First-principles data

At the GW (G0W0 from PBE) level, trigonal PtSnS3Se (P3m1) ((0001) biaxial strain, ε = -0.8%) (remark: doubtful: the step to a band edge, which was taken from another method's bands, may not hold here) shows a calculated electronic band gap of 1.11 eV.

According to DFT (LDA), cubic NiTi3Si8 (Pm-3m) has a calculated electronic band gap of 0.00 eV.

At the HSE06@PBE level, monoclinic AlGaNP (Cm) (-3% biaxial strain parallel to (010), zero out-of-plane strain) shows a calculated electronic band gap of 1.22 eV.

Measurements on SrTiO3 (Pm-3m) find a band gap of 3.2 eV (cubic perovskite). According to GW (G0W0 from PBE), tausonite (STO) has a calculated electronic band gap of 3.42 eV.

As measured, AlPO4 (phase not stated) has an optical gap of 8.1 eV. At the hybrid DFT (HSE06) level, tetragonal aluminium phosphate (AlPO4) (I-4) shows a calculated electronic band gap of 7.59 eV.

According to RPBE+D3, cubic InLaLi2 (Fm-3m) has a calculated electronic band gap of 0.00 eV.

At the vdW-DF level, monoclinic sodium ferrite (NaFeO2) (C2/m) (remark: doubtful: the gap is so narrow that the bands may be crossed or inverted) shows a calculated electronic band gap of 0.10 eV.

At the DFT-PBEsol level, tetragonal CoFeMn (I4mm) (-1% [100] uniaxial strain) shows a calculated electronic band gap of 0.00 eV.

At the rev-vdW-DF2 level, monoclinic AlBN2 (C2/m) (at p = 3 GPa) shows a calculated electronic band gap of 2.65 eV.

According to HSE06@PBE, orthorhombic aluminium oxychloride (AlOCl) (Pmmn) (-1% [100] uniaxial strain) has a calculated electronic band gap of 7.35 eV.

According to HSE06@PBE, Ge3Si3N8 (R-3m) has a calculated electronic band gap of 2.94 eV.

Experimentally, MgTiO3 (geikielite, R-3) has a band gap of 3.7 eV. At the hybrid DFT (HSE06) level, MgTiO3 (I4/mcm) shows a calculated electronic band gap of 3.59 eV.

According to GW (G0W0 from PBE), trigonal GaInPAs (P3m1) (-2% [0001] uniaxial strain) has a calculated electronic band gap of 0.59 eV.

Experimentally, unstrained SnSe2 (P-3m1) has a band gap of 1.0 eV. At the PBE+D3(BJ) level, 1T-tin(IV) selenide (P-3m1) (+1.5% [11-20] uniaxial strain) shows a calculated electronic band gap of 0.20 eV.

At the rSCAN level, monoclinic Au3KS2 (C2/m) shows a calculated electronic band gap of 1.43 eV.

As measured, unstrained Si3N4 (cubic spinel, Fd-3m) has a band gap of 4.8 eV (powder, soft X-ray absorption and emission spectroscopy). At the HSE06@PBE level, spinel silicon nitride (+1.6% biaxial strain parallel to (001), zero out-of-plane strain) shows a calculated electronic band gap of 4.47 eV.

According to HSE06@PBE, monoclinic AlCs3O3 (P2_1/c) (+4.5% shear, axes [100] and [010]) has a calculated electronic band gap of 4.12 eV.

According to PBE0, trigonal AlGa2As3 (P3m1) ((0001) biaxial strain, ε = +1.5%) has a calculated electronic band gap of 1.83 eV.

According to DFT (LDA), orthorhombic MoW2O9 (Cmmm) has a calculated electronic band gap of 0.23 eV.

At the HSE06@PBE level, rhombohedral lead metaniobate (PbNb2O6) (R3) ((0001) biaxial strain, ε = +0.5%) shows a calculated electronic band gap of 4.52 eV.

According to DFT (r2SCAN), tetragonal MoZrHf2N4 (P4mm) (at p = 6 GPa) has a calculated electronic band gap of 0.00 eV.

According to DFT (LDA), monoclinic TiHfS4 (Pc) has a calculated electronic band gap of 0.37 eV.

Measurements on ZrO2 (phase not stated) find a band gap of 5.8 eV (gate oxide). At the DFT-PBE level, orthorhombic zirconium dioxide (ZrO2) (Pca2_1) ((100) biaxial strain, ε = +1%) shows a calculated electronic band gap of 3.76 eV.

According to revPBE+D3, zinc blende tin carbide has a calculated electronic band gap of 0.75 eV.